Calculated properties

Formula; Space group; System; Functional; Remark; Result; lab value
CaRuO2Se; P4/mmm; at 15 GPa; r2SCAN meta-GGA; -; density of states within about 0.2 eV of the Fermi level 0.572 states/eV per atom; -
ZrVC₂; R3̄m; -2.4% uniaxial strain parallel to [112̄0]; DFT-LDA; -; "density of states within about 0.2 eV of the Fermi level 0.413 states/eV per atom; mean Fermi velocity 4.220 10⁵ m/s; energy relative to the unstrained cell 8.845 meV/atom; uniaxial stress, positive in tension -11.40 GPa"; -
β-cobalt metal; -; -; r2SCAN meta-GGA; -; "density of states within about 0.2 eV of the Fermi level 0.702 states/eV per atom; mean Fermi velocity 5.210 10⁵ m/s; spin polarisation near the Fermi level -65.01 %; largest spin moment on one atom 1.915 μB"; Co (cubic close-packed (fcc), nanocrystalline, Fm-3m): ordered moment = 1.8 μB (film, 21.6 nm, for Co, 300 K, SQUID magnetometry)
Fe₂CoNi₂; I4mm; -; AM05; -; "density of states within about 0.2 eV of the Fermi level 0.967 states/eV per atom; spin polarisation near the Fermi level -51.69 %; largest spin moment on one atom 2.425 μB"; -
CdSiNCl; P3m1; -; rev-vdW-DF2; -; density of states within about 0.2 eV of the Fermi level 0.282 states/eV per atom; -
TiTaGe₂Si₂; F222; +3% [010]/[001] shear strain; PBE+SOC; -; density of states within about 0.2 eV of the Fermi level 0.289 states/eV per atom; -
yttrium hexaboride (YB₆); Pm3̄m; -; r2SCAN+rVV10; -; "density of states within about 0.2 eV of the Fermi level 0.117 states/eV per atom; shear modulus (Hill average) 86.97 GPa; Young's modulus (Hill average) 224.9 GPa; elastic constant C11 483.5 GPa; elastic constant C12 30.03 GPa; elastic constant C44 39.80 GPa"; Young's modulus = 383 GPa
D03 Mn3Ga; Fm-3m; on the lattice of Ru3Ga; DFT-LDA; -; "density of states within about 0.2 eV of the Fermi level 1.554 states/eV per atom; mean Fermi velocity 1.186 10⁵ m/s; spin polarisation near the Fermi level 54.24 %; largest spin moment on one atom 2.383 μB"; unstrained Mn3Ga (D0_22, I4/mmm): ordered moment = 3.29 μB (for Mn, 2b site, total magnitude, tilted 21 deg from c-axis, neutron diffraction)
LuTaPtZn; P4mm; -; DFT (PBEsol); -; "density of states within about 0.2 eV of the Fermi level 0.680 states/eV per atom; mean Fermi velocity 3.776 10⁵ m/s"; -
FeNi; Pm3̄m; -; r2SCAN meta-GGA; -; "density of states within about 0.2 eV of the Fermi level 1.302 states/eV per atom; mean Fermi velocity 2.919 10⁵ m/s; spin polarisation near the Fermi level -77.43 %; largest spin moment on one atom 3.112 μB"; Fe0.5Ni0.5 (alloy, Fm-3m): ordered moment = 2.6 μB (for Fe, neutron diffraction and magnetometry)
W₂CSi; R3̄m; pressurized to 4.5 GPa; SCAN; -; "density of states within about 0.2 eV of the Fermi level 0.495 states/eV per atom; mean Fermi velocity 5.437 10⁵ m/s"; -
La₂FeAlO₆; P4/mmm; pressurized to 6 GPa; RPBE; -; "density of states within about 0.2 eV of the Fermi level 0.267 states/eV per atom; spin polarisation near the Fermi level -56.26 %"; -
Nb₄CN₃; Cmmm; +1.5% [001]/[100] shear strain; DFT (PBE); -; "density of states within about 0.2 eV of the Fermi level 0.413 states/eV per atom; energy relative to the unstrained cell 1.711 meV/atom; shear stress 3.332 GPa"; -
Li6CdZn; R-3m; -3.6% biaxial strain in the (0001) plane, other dimensions held; DFT (PBE); -; density of states within about 0.2 eV of the Fermi level 0.417 states/eV per atom; -
R8 germanium; -; -; DFT (PBE); -; density of states within about 0.2 eV of the Fermi level 0.138 states/eV per atom; -
NbMoS₃Se; P3m1; +1% uniaxial strain parallel to [11̄00]; r2SCAN+rVV10; -; density of states within about 0.2 eV of the Fermi level 0.441 states/eV per atom; -
TaNbAsP; Imm2; (010) in-plane biaxial strain of -3.6%, no out-of-plane cell relaxation; DFT (PBE); -; "density of states within about 0.2 eV of the Fermi level 0.137 states/eV per atom; energy relative to the unstrained cell 57.92 meV/atom; mean in-plane stress, positive in tension -16.72 GPa"; -
tantalum disulphide (TaS₂); -; two-dimensional structure, +3.2% in-plane biaxial strain; BLYP; -; "density of states within about 0.2 eV of the Fermi level 0.731 states/eV per atom; energy relative to the unstrained cell 22.38 meV/atom; mean in-plane stress, positive in tension 2.919 N/m"; -
titanium monoaluminide (TiAl); P6̄m2; -; r2SCAN meta-GGA; -; "density of states within about 0.2 eV of the Fermi level 1.160 states/eV per atom; mean Fermi velocity 3.167 10⁵ m/s"; -
Mn₂SeTe; -; two-dimensional structure; DFT (PBEsol); -; "density of states within about 0.2 eV of the Fermi level 0.566 states/eV per atom; spin polarisation near the Fermi level 43.67 %; largest spin moment on one atom 1.478 μB"; -
LaCuPb; P6₃/mmc; -; rev-vdW-DF2; doubtful; density of states within about 0.2 eV of the Fermi level 0.286 states/eV per atom; -
Mn₂PCl; P3m1; spin-polarized, FM; r2SCAN meta-GGA; -; "density of states within about 0.2 eV of the Fermi level 0.385 states/eV per atom; mean Fermi velocity 3.070 10⁵ m/s; spin polarisation near the Fermi level -52.77 %; largest spin moment on one atom 3.796 μB"; -
hcp copper; -; -; DFT (PBEsol); -; "density of states within about 0.2 eV of the Fermi level 0.312 states/eV per atom; mean Fermi velocity 9.899 10⁵ m/s"; -
InAgO; P4/mmm; -; WC; -; "density of states within about 0.2 eV of the Fermi level 0.240 states/eV per atom; mean Fermi velocity 5.633 10⁵ m/s"; -